Computed values

Experiment gives unstrained AlN (P63mc) a volume of 10.43 Å³/atom (diffraction).
Q: What does PET-OMAD-S (machine-learned potential) give for rock-salt AlN ([111] axis strained uniaxially by -1.6%)?
A: The mean atomic volume is 8.2 Å³/atom.

Q: What does DFT-HSE06 give for NiSnO3 (space group R-3)?
A: The mean atomic volume is 11.1 Å³/atom.

Q: What does vdW-DF-cx give for LaYTa2O8 (space group P2)?
A: The mean atomic volume is 12.9 Å³/atom.

Task: estimate the DFT (LDA) result for GaAl2P3 (space group P3m1).
Answer: mean atomic volume 20.1 Å³/atom

Q: What does DFT-PBEsol give for Pb2SnSTe2 (space group P3m1) (pressurized to 6 GPa)?
A: The mean atomic volume is 27.1 Å³/atom.

Task: estimate the PET-OMat-S (machine-learned potential) result for IrRhCdIn (space group F-43m).
Answer: mean atomic volume 17.0 Å³/atom

Task: estimate the DFT (LDA) result for LaRu2SiAs (space group I4mm) (at 4 GPa).
Answer: mean atomic volume 17.0 Å³/atom

Q: What does DFT-PBEsol give for SrTaNO2 (space group Ima2)?
A: The mean atomic volume is 12.9 Å³/atom.

Task: estimate the rMS-RPBEl result for Pd3Cu (space group Pmmm).
Answer: mean atomic volume 14.1 Å³/atom

Q: What does DFT-PBEsol give for Hf3ZrSb2 (space group C2/m)?
A: The mean atomic volume is 21.5 Å³/atom.

Q: What does DFT-HSE06 give for NiAu2Sn2 (space group P-6m2)?
A: The mean atomic volume is 19.1 Å³/atom.

Q: What does DFT-PBEsol give for CaHgI2 (space group R-3m) ((11-20)-plane biaxial strain: +1.5%)?
A: The mean atomic volume is 41.0 Å³/atom.

When unstrained ScVO4 (I41/amd) is measured, the volume is 11.72 Å³/atom (diffraction).
Task: estimate the DFT-PBEsol result for scheelite-type ScVO4 (space group I41/a) (-1.5% biaxial strain in the (001) plane).
Answer: mean atomic volume 10.1 Å³/atom

Task: estimate the HSEsol+SOC result for Ag2HgSiSeTe3 (space group Cm).
Answer: mean atomic volume 28.9 Å³/atom

Q: What does DFT (LDA) give for Mg2CdZn2Te5 (space group R3m)?
A: The mean atomic volume is 30.8 Å³/atom.

As measured, Ba2ZnWO6 (Fm-3m) has a volume of 13.37 Å³/atom (diffraction).
Q: What does BEEF-vdW give for cubic double perovskite Ba2ZnWO6?
A: The mean atomic volume is 14.0 Å³/atom.